Calculated properties

PBE+U gives LiYMn2F8 (I422) a largest spin moment on one atom of 4.700 μB.
MACE-MPA-0 (machine-learned potential) gives ordered Ga₀.₂₅In₀.₇₅N (Pmm2) a volume of 14.3 Å³/atom.
DFT-PBEsol predicts that ordered In₀.₅Ga₀.₅Sb (P3m1) (biaxial ε∥ = -2.4%, (101̄0) plane) has a volume of 30.6 Å³/atom.
DFT-PBEsol gives ordered Hf₀.₂₅Zr₀.₇₅O₂ (P4̄m2) (+2.4% [110] uniaxial strain) a mean electron mass of 0.79 m_e.
HSE06@PBE predicts that SnPtS₂Se₂ (P3̄m1) has a calculated smallest direct gap of 1.550 eV.
GW (G₀W₀@PBE) gives cubic diamond (C) ([110]–[001] shear strain: +3.6%) a calculated smallest direct gap of 6.736 eV. As measured, unstrained C (diamond, Fd-3m) has a smallest direct gap of 7.3 eV.
PET-OMAD-S (machine-learned potential) gives rutile TiO₂ (P4₂/mnm) a volume of 10.3 Å³/atom. When TiO2 (P42/mnm) is measured, the volume is 10.41 Å³/atom (diffraction).
DFT-PBEsol gives CuCrO₂ (C2/m) (at 10 GPa) a volume of 9.8 Å³/atom. In the lab, CuCrO2 (R-3m) at ambient pressure shows a volume of 10.91 Å³/atom (diffraction).
DFT (LDA) predicts that PtSn₄ (Ccce) (biaxial ε∥ = -2.4%, (001) plane) has a volume of 22.1 Å³/atom. When unstrained PtSn4 (Ccce) is measured, the volume is 23.39 Å³/atom (diffraction).
DFT-PBE gives ordered TiSi₀.₇₅Ge₀.₂₅ (P2/m) (-0.75% [100] uniaxial strain) a longest distance from Si to its first shell of neighbours of 3.027 Å and a mean transverse strain of 0.193 %.
SevenNet-l3i5 (machine-learned potential) gives β-brass (CuZn) (Pm3̄m) (biaxial ε∥ = -1.2%, (110) plane) a volume of 12.8 Å³/atom. In the lab, unstrained CuZn (Pm-3m) shows a volume of 12.77 Å³/atom (diffraction).
rev-vdW-DF2 gives ordered Sn₀.₂₅Ge₀.₇₅Se (Pm) an energy of formation of -0.30 eV/atom.
DFT-PBEsol predicts that Sr₃Co₂O₅Cl₂ (I4/mmm) has a volume of 14.5 Å³/atom. In the lab, it shows a volume of 15.33 Å³/atom (diffraction).
DFT-r2SCAN predicts that Mn (Im-3m) has an elastic constant C44 of 138.4 GPa and a Poisson's ratio (Hill average) of 0.360. Experiment gives Mn (α, complex cubic, I-43m) a Poisson's ratio of 0.24.
DFT-PBEsol gives Fe₂Co (Fmmm) a mean Fermi velocity of 3.879 10⁵ m/s, a spin polarisation near the Fermi level of -36.13 % and a largest spin moment on one atom of 2.517 μB.
r²SCAN+D3(BJ) predicts that ordered Ga₀.₇₅Al₀.₂₅P₀.₅As₀.₅ (Fmm2) (remark: doubtful: it includes the strain energy of another functional's geometry) has an energy relative to the Pmm2 order of 0.824 meV/atom.